Simulation summary

We ran LDA on β-Si3N4 (0001) (5.8 Å film) and found that its electron affinity is 4.19 eV. Measurements on Si3N4 (amorphous) find an electron affinity of 2.1 eV. We ran PBEsol on Zn substituting for Mg (next to 1 Se and 3 Te) in Mg3SeTe2 (Imm2) (1 in 15) and found that its lattice constant a is 4.422 Å, its lattice constant b is 13.26 Å, its lattice constant c is 6.230 Å, its mean distance from the doped site to its 4 nearest neighbours is 2.602 Å and its change in volume per atom is -1.086 %. We ran PBE on a (0001)-oriented slab of Pt2Ni (about 13 Å thick ({111} on the underlying cubic axes)) and found that its density of states within about 0.2 eV of the Fermi level is 1.457 states/eV per atom, its spin polarisation near the Fermi level is -57.03 % and its largest spin moment on one atom is 0.918 μB. We ran HSE06+D3(BJ) on the (11-20) surface of Al4P3As (R3m) (9.8 Å film) and found that its calculated smallest direct gap is 1.870 eV. We ran r2SCAN on rhombohedral ordered AlP0.6As0.4 (R3m) and found that its lattice constant a is 3.927 Å and its lattice constant c is 48.08 Å. When a nanosheet of monoclinic NbWS4 (Cm) (1 layer) is calculated with LDA, the work function is 6.17 eV. We ran PBEsol on a substitutional S impurity at the As site (SAs) in rhombohedral Ga2NAs (R3m) (1 in 7) and found that its density of states within about 0.4 eV of the Fermi level is 0.116 states/eV per atom. We ran PBEsol on Li6AgZn (R-3m) and found that its volume is 16.1 Å³/atom. When trigonal ordered Si0.5Ge0.25Sn0.25 (P3m1) is calculated with PBE, the lattice constant a is 4.114 Å and the lattice constant c is 6.795 Å. We ran RPBE on Ru substituting for Fe (site 2 of 2) in TaFe2 (P63/mmc) (12.5% Ru) (remark: doubtful) and found that its density of states within about 0.4 eV of the Fermi level is 1.199 states/eV per atom, its spin polarisation near the Fermi level is -1.68 %, its net spin moment of the cell is 3.211 μB and its largest spin moment on one atom is 1.025 μB. When a neutral Al monovacancy (VAl) in zincblende AlP (F-43m) (54-atom cell) is calculated with B3LYP, the net spin moment of the cell is 3 μB and the largest spin moment on one atom is 0.298 μB. When a substitutional Cl impurity at the S site (Cl_S) (site 3 of 4) in orthorhombic VW2NbS8 (Pmm2) (1 in 16) is calculated with PBE+D3(BJ), the substitution energy is 0.82 eV. When Ti substituting for Nb in SbNbS4 (P-6m2) (1 in 4) is calculated with r2SCAN (remark: doubtful: it includes the strain energy of another functional's geometry), the substitution energy is -0.39 eV. We ran PBE on B31 MnP and found that its lattice constant a is 5.199 Å, its lattice constant b is 3.171 Å, its lattice constant c is 5.852 Å, its density is 5.914 g/cm³, its mean distance to the nearest neighbour is 2.267 Å and its shortest distance between two atoms is 2.267 Å. Measurements on it find a = 5.26, b = 3.173, c = 5.916 Å (diffraction, on the paper's own axes) and a density of 5.776 g/cm³ (X-ray). We ran LDA on tetragonal Fe5B2Si (I4/mcm) and found that its density of states within about 0.4 eV of the Fermi level is 1.071 states/eV per atom, its spin polarisation near the Fermi level is -31.78 % and its largest spin moment on one atom is 1.497 μB. When a nanosheet of orthorhombic MoO3 (1 layer) is calculated with r²SCAN+rVV10, the calculated band gap is 1.96 eV. When bulk MoO3 (Pnma) is measured, the optical gap is 3.05 eV (approximate).